Computed values

[DFT (PBE)] AuSn₈Sb (C222): volume = 28 Å³ per atom
[PET-OMat-S (machine-learned potential)] Mg₂OsH₆ (Fm-3m), +1.5% (111) biaxial strain: volume = 8 Å³ per atom
[DFT (PBE)] BaSbBr (Fmmm): volume = 39 Å³ per atom
[MACE-MPA-0 (machine-learned potential)] ReTcB₄ (C2/m), -0.75% (001) biaxial strain: volume = 9 Å³ per atom
[DFT (r2SCAN)] TaNbO₅ (P2₁/m): volume = 14 Å³ per atom
[DFT (PBEsol)] Si5CGe4 (R3m), -1% uniaxial strain along [0001]: volume = 19 Å³ per atom
[rev-vdW-DF2] boron thiophosphate (I222): volume = 21 Å³ per atom; vs measured: volume 22.15 Å³/atom (diffraction)
[DFT (PBEsol)] Zr₆Al₂CO (C2/m), +1.2% (001) biaxial strain: volume = 18 Å³ per atom
[SCC-DFTB (tight binding)] R8 elemental silicon (R-3): volume = 18 Å³ per atom; vs measured: Si (Fd-3m): volume 20.02 Å³/atom (diffraction)
[GFN1-xTB (tight binding)] ordered Sn₀.₆Si₀.₄ (Cm): volume = 28 Å³ per atom
[MACE-MPA-0 (machine-learned potential)] Y₃ScNi₄Sb₄ (P-43m): volume = 21 Å³ per atom
[rigid-ion Morse (force field)] ordered Mg₀.₄Zn₀.₆O (R3m), at p = 4.5 GPa: volume = 11 Å³ per atom
[DFT (r2SCAN)] lanthanum(III) oxide (P6/mmm): volume = 23 Å³ per atom; vs measured: La2O3 (Ia-3): volume 18.62 Å³/atom (diffraction)
[DFT (r2SCAN)] GeHfO₄ (Cmmm): volume = 11 Å³ per atom; vs measured: GeHfO4 (I41/a): volume 10.34 Å³/atom (diffraction)
[DFT (LDA)] tetragonal hafnium dioxide, -2.4% (001) biaxial strain: volume = 10 Å³ per atom; vs measured: unstrained HfO2 (P21/c): volume 11.53 Å³/atom (diffraction)
[DFT (r2SCAN)] wurtzite Si₀.₅Ge₀.₅ (P6₃mc), -1.2% uniaxial strain parallel to [11-20]: volume = 21 Å³ per atom
[Stillinger-Weber (force field)] ordered CdTe₀.₇₅Se₀.₂₅ (P-43m): volume = 32 Å³ per atom
[PET-MAD-S 1.6 (machine-learned potential)] Ti4AgCu3 (Amm2), +2% biaxial strain in the (001) plane: volume = 15 Å³ per atom
[DFT (PBE)] TiPt₃Si₃Ge (Pm), +1% uniaxial strain parallel to [010]: volume = 16 Å³ per atom
[DFT (PBEsol)] LiZnAuSn (F-43m), at p = 1.5 GPa: volume = 17 Å³ per atom
[DFT (r2SCAN)] B₃N₂As (P3m1): volume = 8 Å³ per atom
[DFT (r2SCAN)] fcc Sb (Fm-3m): volume = 27 Å³ per atom; vs measured: volume 24.49 Å³/atom (diffraction)
[DFT (LDA)] zirconium(IV) iodide (P2/c), +2.4% uniaxial strain parallel to [100]: volume = 39 Å³ per atom
[DFT (PBEsol)] ordered ZnSe₀.₅Te₀.₅ (P3m1): volume = 25 Å³ per atom
[DFT (PBEsol)] BP (Fm-3m): volume = 10 Å³ per atom; vs measured: BP (F-43m): volume 11.68 Å³/atom (diffraction)
[DFT (LDA)] IrCo (R-3m), +1.6% uniaxial strain along [11-20] (remark: not the ground state): volume = 12 Å³ per atom
[PET-OMat-S (machine-learned potential)] MgGeSi₂P₄ (I-4): volume = 21 Å³ per atom
[PBE+D3(BJ)] ordered Sn₀.₅Si₀.₅O₂ (C2), -1.2% (010) biaxial strain: volume = 16 Å³ per atom
[PET-OMat-S (machine-learned potential)] GeSiN₂O (Cm): volume = 13 Å³ per atom
[DFT (PBE)] antiperovskite Co₃SnC: volume = 11 Å³ per atom
[PW91] simple cubic germanium (Pm-3m): volume = 21 Å³ per atom; vs measured: Ge (Fd-3m): volume 22.63 Å³/atom (298 K, diffraction)
[optB88-vdW] cubic perovskite barium titanium oxide: volume = 13 Å³ per atom; vs measured: volume 12.86 Å³/atom (diffraction)